Calculated properties

compound & symmetry & system & experiment & functional & result \\
\hline
KSr4(BO3)3 & Ama2 & - & volume = 13.40 Å³/atom (295 K, diffraction) & DFT (r2SCAN) & volume 13.4 Å³/atom \\
CoHF$_{3}$ & P2$_{1}$/c & - & - & r²SCAN+rVV10 & density 3.90 g/cm³; energy above competing phases 58 meV/atom; cohesive energy 3.97 eV/atom \\
ordered TiGe$_{0.5}$Si$_{1.5}$ & Pmmn & (012) surface plane & - & DFT (r2SCAN) & work function 4.86 eV \\
La$_{2}$SnSe$_{5}$ & Pbam & - & - & r²SCAN+rVV10 & magnetic moment 0.00 μB/atom \\